First-principles data

Hg2MoO4 (P2/c) by r2SCAN+rVV10 → m<sub>e</sub>* 0.73 m_e
TaO<sub>2</sub>I (Imm2) by r2SCAN+rVV10 (remark: without LO-TO splitting) → highest phonon wavenumber at q = 0 (without LO–TO splitting) 737 cm⁻¹
LiSnCl<sub>3</sub> (R3c) by r2SCAN+rVV10 → mean atomic volume 24.3 A^3/atom
ThFe<sub>5</sub> (P6/mmm) by r2SCAN → transport spin polarization 10 %, lowest Drude plasma frequency in any crystal direction 4.03 eV, largest plasma energy ħω_p along any direction 4.10 eV, bulk resistivity times mean free path, ρ<sub>0λ</sub> 12.5 10⁻¹⁶ Ω m², best-axis ρλ product 11.8 10⁻¹⁶ Ω m², resistivity × electron MFP, worst axis 14.2 10⁻¹⁶ Ω m²
Na<sub>4</sub>Ca(CN<sub>2</sub>)<sub>3</sub> (Im-3m) by r2SCAN → D<sub>calc</sub> 2.25 g cm⁻³, cohesion energy 4.87 eV/atom
Cu2MgSiTe4 (I-42m) by r2SCAN+rVV10 → E<sub>form</sub> -0.32 eV/atom
CaNiSi (Pnma) by r2SCAN+rVV10 → mean atomic volume 16.8 A^3/atom
CsBaAs (P6<sub>3</sub>/mmc) by r2SCAN+rVV10 → mean atomic volume 35.7 A^3/atom
Rb2Ga2Sb2O7 (P-3m1) by r2SCAN → E<sub>form</sub> -1.85 eV/atom
KCuZnHfSe<sub>4</sub> (Ama2) by r2SCAN+rVV10 → E<sub>form</sub> -1.04 eV/atom
layered LiRhO2 (R-3m), temperature: 300 by Boltzmann equation in r2SCAN → lattice thermal conductivity (κ<sub>xx</sub> + κ<sub>yy</sub> + κ<sub>zz</sub>)/3 at 300 K in r2SCAN 6.4 W/mK, r2SCAN BTE phonon thermal conductivity κ<sub>ph</sub> in the direction of poorest heat conduction at 300 K 2.86 W/mK, ratio of maximum to minimum directional lattice thermal conductivity at 300 K from the Boltzmann transport equation with the r2SCAN functional 2.86, r2SCAN Boltzmann-equation mean phonon linewidth relative to frequency at 300 K 6.3 %, coherence fraction κ<sub>C</sub>/(κ<sub>P</sub> + κ<sub>C</sub>) at 300 K from r2SCAN BTE calculations 5 %
Li<sub>2</sub>MoO<sub>3</sub>(OH)<sub>2</sub> (Cc) by HSE06 → calculated smallest direct band-gap energy E<sub>g</sub>,dir 4.44 eV
CaCu5-type LaNi<sub>5</sub> (P6/mmm) by r2SCAN → ω<sub>max</sub>(Γ) without LO-TO splitting 284 cm⁻¹, lowest optic-mode frequency ω<sub>opt</sub>,min 77 cm⁻¹, in-phase vibration frequency of La and its periodic replicas 103 cm⁻¹
LuIrH (P4/mmm) by r2SCAN+rVV10, from the Fermi surface → average Drude plasma frequency 5.51 eV
LiClF2 (C2) by r2SCAN+rVV10 → energy relative to the most stable decomposition products 95 meV atom⁻¹
Bi<sub>2</sub>Se<sub>3</sub> (C2/m) by r2SCAN+rVV10 → D<sub>calc</sub> 7.56 g cm⁻³, energy relative to the most stable decomposition products 61 meV atom⁻¹, cohesion energy 3.02 eV/atom; vs lab value: Bi2Se3 (R-3m): cohesive energy = 2.62 eV per atom (heats of formation); Bi2Se3 (hexagonal, R-3m): density = 7.5 g/cm³ (298 K)
Ac<sub>4</sub>Sn<sub>3</sub> (I-43d) by r2SCAN+rVV10 → calculated energy gap 0.00 eV
ZnAs<sub>2</sub> (I4<sub>1</sub>22) by r2SCAN+rVV10 → mean atomic volume 21.1 A^3/atom; vs lab value: ZnAs2 (P21/c): volume = 23.29 Å³/atom (diffraction)
rocksalt SnAs (Fm-3m) by r2SCAN → r2SCAN electron-phonon resistivity at 300 K in the lowest-resistivity direction 9.37 μΩ-cm, resistivity anisotropy ρ<sub>max</sub>/ρ<sub>min</sub> (r2SCAN) 1, Ziman resistivity ρ<sub>e</sub>-ph at T = 77 K (r²SCAN) 1.69 μΩ-cm, temperature coefficient of resistivity (TCR) due to electron-phonon scattering at 300 K, calculated with r2SCAN 0.351 % per K, Drude momentum relaxation time at T = 300 K calculated with r²SCAN 6.7 fs, plasma energy ħω_p (r2SCAN) 8.80 eV
IrReAs2Te2 (P21) by r2SCAN+rVV10 → magnetization M 0.00 μB per atom
CdTi(BO<sub>3</sub>)<sub>2</sub> (P-31c) by r2SCAN+rVV10 → mean atomic volume 10.1 A^3/atom
BaMg2RhH8 (Pmmm) by r2SCAN+rVV10 → minimum principal-axis plasma energy ħω_p,min 3.37 eV, solar-weighted absorptance of a planar surface 58 %, plasmonic quality factor −ε<sub>1</sub>/ε<sub>2</sub> at 633 nm 0.00, optical reflectance for 633 nm light 18 %, luminous transmittance in daylight (10 nm film) 91 %, 633 nm reflectivity contrast between light polarizations 43 points
RbPdP (P4/nmm) by vdW-DF3-opt2 → magnetization M 0.00 μB per atom
SrU<sub>2</sub>O<sub>7</sub> (R-3m) by r2SCAN → mean atomic volume 13.4 A^3/atom
Sr<sub>4</sub>SnS<sub>5</sub> (I4/m) by r2SCAN+rVV10 → m<sub>e</sub>* 0.26 m_e
Zr<sub>4</sub>Ni<sub>3</sub>AuPb<sub>4</sub> (P-43m) by isotropic Eliashberg theory in r2SCAN → superconducting critical temperature T<sub>c</sub> (isotropic Migdal–Eliashberg, r2SCAN) 0.0 K
Na2H2SeS (Pmc21) by r2SCAN → mean atomic volume 23.6 A^3/atom
alpha-AlF3 (R-3c) by r2SCAN (remark: without LO-TO splitting) → highest phonon wavenumber at q = 0 (without LO–TO splitting) 700 cm⁻¹
K<sub>2</sub>Mo<sub>2</sub>O<sub>7</sub> (P2<sub>1</sub>/c) by r2SCAN+rVV10 → magnetization M 0.00 μB per atom
K<sub>2</sub>AgCl<sub>3</sub> (Imm2) by r2SCAN+rVV10 → magnetization M 0.00 μB per atom
NaZnSb (P4/nmm) by r2SCAN → mean atomic volume 24.2 A^3/atom; vs lab value: volume = 24.61 Å³/atom (diffraction)
WN<sub>2</sub>H (P3m1) by r2SCAN → magnetization M 0.00 μB per atom